We ran WC on monoclinic NbO8ScTaY in P2 and found that its calculated bandgap is 3.7 eV.
When CdZnSe2 in Cm is calculated with PBE0@PBE, the calculated bandgap is 2.5 eV. When CdZnSe2 (alloy, F-43m) is measured, the band gap is 2.1 eV (experimental value quoted from Adachi's 2009 compilation).
When a 2D slab of γ-indium monoselenide (number of layers: 3) is calculated with PBE, the calculated bandgap is 0.8 eV. In the lab, InSe (R3m) shows a band gap of 1.39 eV (nanostructure, 7 layers, 300 K, Photoluminescence).
When a (1 0 0) slab of tetragonal CSi5 in I-4m2 (H-terminated 5.4 Å slab) is calculated with LDA, the calculated bandgap is 0.4 eV.
When a (11-20) slab of w-boron nitride (5.1 Å thick) is calculated with HSE06@PBE, the calculated bandgap is 5.4 eV. Experimentally, bulk BN (hexagonal, P63/mmc) has a band gap of 6.0 eV (direct).
We ran PBE on C in Fd-3m and found that its calculated bandgap is 4.2 eV. When it is measured, the band gap is 5.5 eV (diamond, bulk).
When a sheet of alpha-GeSe in Pnma (3 layers) is calculated with HSE06@PBE, the calculated bandgap is 1.4 eV. When GeSe (Pnma) is measured, the band gap is 1.26 eV (nanostructure, 4 layers, diffuse reflectance).
We ran PBE on a (0 1 0) slab of monoclinic CuGaSSe in Cc (7.7 Å thick) and found that its calculated bandgap is 1.3 eV. Experimentally, bulk CuGaSSe (I-42d) has a band gap of 2.08 eV (experimental value quoted from Samanta).
When α-LiAlO2 in R-3m is calculated with HSE06@PBE, the calculated bandgap is 7.9 eV.
When ZnO in F-43m is calculated with HSE06, the calculated bandgap is 2.4 eV. Experimentally, ZnO (F-43m) has a band gap of 3.27 eV (zinc blende).
When orthorhombic GeSiTi in Fdd2 is calculated with r²SCAN, the calculated bandgap is 0.0 eV.
When a (0 1 0) slab of orthorhombic GeN2Sn in Ima2 (7.8 Å thick) is calculated with HSE06@PBE, the calculated bandgap is 1.9 eV.
When a (1 0 0) slab of orthorhombic N2NbTa in Imm2 (7.3 Å thick) is calculated with PBEsol, the calculated bandgap is 0.0 eV.
We ran HSEsol on a (1 0 0) slab of orthorhombic GeSi5 in Imm2 (H-terminated 5.8 Å slab) and found that its calculated bandgap is 2.1 eV.
When a 2D slab of GaInSTe is calculated with PBE, the calculated bandgap is 1.6 eV.
We ran PBEsol on a (0 1 0) slab of orthorhombic Nb2O8VW in Cmm2 (10.2 Å thick) (remark: not the ground state) and found that its calculated bandgap is 0.0 eV.
When the (11-20) surface of CdHgSSe in R3m (6.3 Å film) is calculated with PBE+D3, the calculated bandgap is 1.2 eV.
We ran HSE06@PBE on the (110) surface of Li2O in Fm-3m (4.9 Å film) and found that its calculated bandgap is 4.4 eV. In experiments on bulk Li2O (Fm-3m), the band gap is 8.0 eV.
When BaSrO2 in P4/mmm is calculated with PBE+rVV10L, the calculated bandgap is 2.2 eV.
We ran HSEsol on monoclinic BiS3Sb in C2/m and found that its calculated bandgap is 1.0 eV.
We ran PW91 on a (1 1 0) slab of double perovskite Ba2CaMoO6 (11.8 Å thick) and found that its calculated bandgap is 2.0 eV.
We ran HSE06@PBE on a 2D slab of beta-gallium(II) sulfide (number of layers: 2) and found that its calculated bandgap is 2.8 eV. When GaS (hexagonal layered, P63/mmc) is measured, the optical gap is 3.02 eV (few layers, film, 2 layers, UV-visible absorption spectroscopy).
We ran LDA+U on orthorhombic titanium orthosilicate (TiSiO4) in Cmmm and found that its calculated bandgap is 1.3 eV.
When a (11-20) slab of trigonal InO3Sc in P3m1 (11.8 Å thick) is calculated with HSE06, the calculated bandgap is 3.5 eV.